SevenNet-l3i5 (machine-learned potential) gives Sc2CdO (#166) (remark: doubtful: it relaxed to a cell whose proportions differ from the given one's by over 8%) an elastic stiffness constant C44 of 60.05 GPa, an ω_max(Γ) of the simulation cell of 429.5 cm^-1, a ν_VRH of 0.345, a polycrystalline longitudinal sound velocity of 6.335 km s⁻¹, a speed of sound (shear waves, polycrystal) of 3.085 km s⁻¹ and a Debye temperature from elastic constants of 403.6 K.
LDA gives Pd2Pt2SiGe (#99) ((1+1) SL) (remark: doubtful: it includes the strain energy of another functional's geometry) a ΔEf of -0.52 eV/atom.
r2SCAN+rVV10 predicts that NbSe2 (#166) has a density of electronic states g(E) within roughly 0.4 eV on either side of the Fermi level of 0.524 states/eV per atom.
TPSS predicts that Nb3Si (#59) has a volume of 16.6 Å³ per atom. Experiment gives Nb3Si (Pm-3m) a volume of 18.79 Å³/atom (diffraction).